ordered GaP0.4As0.6 [I-4m2] by MACE-MPA-0 (machine-learned potential) -> volume 23 A^3/atom
Cu2ZnPbTe4 [I-42m], lattice fixed to that of Cu2ZnGeTe4 by r2SCAN -> electronic DOS in a window of about ±0.2 eV centered on the Fermi energy 0.214 states/eV per atom
ordered LiBa0.5Sr0.5Sb [P-3m1] by N12 -> single-crystal elastic constant C44 28.90 GPa, Poisson's ratio (Hill) 0.191, longitudinal sound velocity v_l (polycrystalline) 3.731 km s⁻¹, aggregate shear-wave velocity V_S 2.305 km s⁻¹, Debye temperature (elastic) 247.4 K
La3YS6 [P3m1] by LAK (remark: doubtful: it includes the strain energy of another functional's geometry) -> formation enthalpy -2.5 eV atom⁻¹
HfNbSi [Ima2] by r2SCAN -> volume 17 A^3/atom
BaCa2Y [P4/mmm] by r2SCAN -> unit-cell parameter a 4.238 Å, cell length c 9.838 Å, mass per unit volume 2.879 g/cm³, average nearest-neighbour interatomic distance 3.763 Å
PtAg2In [I-4m2] by PBEsol (remark: doubtful: it relaxed to a cell whose proportions differ from the given one's by over 8%) -> single-crystal elastic constant C13 137.6 GPa, single-crystal elastic constant C33 164.5 GPa, single-crystal elastic constant C44 58.19 GPa, direction-averaged ω_p 7.384 eV, ħω_p,ab 6.872 eV, intraband plasma frequency ω_p (E ∥ c) 8.314 eV
IrPt2Zn [P4/mmm] by LDA -> volume 14 A^3/atom
ordered Ta2Al0.5Ga0.5 [I422] by PBEsol -> formation enthalpy -0.2 eV atom⁻¹
Cs2SbOCl5 [I4mm] by TM -> electron band mass 0.62 mₑ
Mn5Os [Cmmm] by PBEsol+SOC (remark: doubtful: the run may have ended in a false, metastable or unconverged electronic or spin state) -> magnetic moment 0.0 μB per atom
BeAg2SiS4 [I-42m] by MACE-MPA-0 (machine-learned potential) -> volume 20 A^3/atom
GeSb2S2Te2 [R3m] by optB88-vdW -> lowest zone-center optical phonon frequency (negative if imaginary) 28.50 cm^-1
ordered Ge0.375Si0.625 [R3m], ε_[0001] = +1.6%, uniaxial by Tersoff (force field) (remark: without LO-TO splitting) -> ω_max(Γ) 508 cm^-1
KH2I [Pmmn] by LDA -> computed minimum direct energy gap 3.870 eV
Sr2AgAu3Al6 [P-6m2] by PET-OMAD-S (machine-learned potential) -> bulk modulus B_0 81 GPa
ZrSn3S7Se [P3m1] by HSE06+D3(BJ) -> formation enthalpy -0.9 eV atom⁻¹
CuAgBr2Cl2 [C2] by rVV10+SOC (remark: not the ground state) -> computed band gap 0.0 eV
AgCu2Al [I4/mmm] by MACE-MPA-0 (machine-learned potential) (remark: without LO-TO splitting) -> ω_max(Γ) 249 cm^-1
2H-TaS2, -3% (0001) biaxial strain by rVV10 -> volume 19 A^3/atom [experiment: unstrained TaS2 (P63/mmc): volume = 19.18 Å³/atom (diffraction)]
GeSiS4 [I-4] by PBEsol -> single-crystal elastic constant C33 44.23 GPa, single-crystal elastic constant C44 28.79 GPa, Poisson's ratio (Hill) 0.218, longitudinal sound velocity v_l (polycrystalline) 4.059 km s⁻¹, aggregate shear-wave velocity V_S 2.437 km s⁻¹, Debye temperature (elastic) 284.2 K
D022 VNi3, +1.12% [100]/[001] shear strain by MEAM (force field) -> lowest zone-center optical phonon frequency (negative if imaginary) 129.4 cm^-1
ordered ZnS0.5Se0.5 [P3m1], pressure: 1 GPa by PBEsol -> lowest zone-center optical phonon frequency (negative if imaginary) 58.06 cm^-1, isotropic average of the lattice thermal conductivity tensor at 300 K 18.89 W m-1 K-1, lattice thermal conductivity perpendicular to the c axis at 300 K 19.35 W m-1 K-1, κ_L along the c axis at 300 K 17.97 W m-1 K-1, lattice thermal conductivity (κ_xx + κ_yy + κ_zz)/3 at 300 K with one isotope per element 19.83 W m-1 K-1
Al2PtPd [P4/mmm] by HSE06 -> electronic DOS in a window of about ±0.2 eV centered on the Fermi energy 0.260 states/eV per atom, mean Fermi velocity ⟨v_F⟩ 12.07 10⁵ m/s
BaRu2Sn [R-3m] by r2SCAN -> electronic DOS in a window of about ±0.2 eV centered on the Fermi energy 0.518 states/eV per atom, mean Fermi velocity ⟨v_F⟩ 4.468 10⁵ m/s, DOS spin polarization near E_F 59.36 %, highest spin magnetic moment among all atomic sites 0.848 μ_B
PdNi2AgSn2 [Cmmm] by BEEF-vdW -> electronic DOS in a window of about ±0.4 eV centered on the Fermi energy 0.526 states/eV per atom
Y2Zn6In [P-3m1] by PBEsol (remark: without LO-TO splitting) -> ω_max(Γ) 209 cm^-1
ScCu2Al3 [P6/mmm] by PBEsol (remark: without LO-TO splitting) -> ω_max(Γ) 518 cm^-1
ScTiIrGa [P4mm] by LDA -> electronic DOS in a window of about ±0.2 eV centered on the Fermi energy 0.903 states/eV per atom, mean Fermi velocity ⟨v_F⟩ 2.258 10⁵ m/s
CoNi5 [P-62m], lattice fixed to that of CoPd5 by HSE03 -> computed band gap 0.0 eV
NbRu5Si4 [P4/mmm] by PBEsol -> formation enthalpy -0.7 eV atom⁻¹
Ag2GeS2Se [Cmc2_1] by PBEsol (remark: doubtful: the gap is so narrow that the bands may be inverted) -> direction-averaged hole mass m_h (harmonic mean) 0.723 mₑ